Simulation summary

We ran HSE06 on AgAu2Sb (P4/mmm) (on the lattice of InAu2Sb) and found that its theoretical band-gap energy is 0.00 eV.
We ran HSE06 on Ga2In3N5 (I4/mmm) and found that its theoretical band-gap energy is 0.94 eV.
When CuZrSi (P63/mmc) is calculated with HSE06, the formation energy per atom is -0.68 eV/atom.
We ran TM on Fe3LaO4 (Pm-3n) (on the lattice of LaAg3O4) and found that its density of states N(E) averaged over approximately EF ± 0.4 eV is 0.725 states/eV per atom, its spin polarisation near the Fermi level is -90.53 % and its highest spin moment of any atom is 3.417 μ_B.
When FeO (P63mc) (on the lattice of CoO) is calculated with AM05, the theoretical band-gap energy is 0.00 eV.
When Ga4ZnMn5 (P4/mmm) is calculated with PBEsol, the cell parameter a is 2.678 Å, the c-axis length is 17.77 Å, the crystallographic density Dx is 8.066 g cm⁻³, the average nearest-neighbor distance is 2.593 Å, the shortest center-to-vertex distance in the Zn coordination polyhedron is 2.600 Å and the maximum distance from Zn to its first-shell neighbors is 2.678 Å.
We ran rev-vdW-DF2 on MoW3Se4Te4 (Cm) (-1% uniaxial strain along [100]) and found that its V/N is 23.1 A^3/atom.
Measurements on CaC2 (P-1) find a volume of 16.32 Å³/atom (diffraction). We ran PBEsol on CaC2 (P42/mnm) and found that its V/N is 16.8 A^3/atom.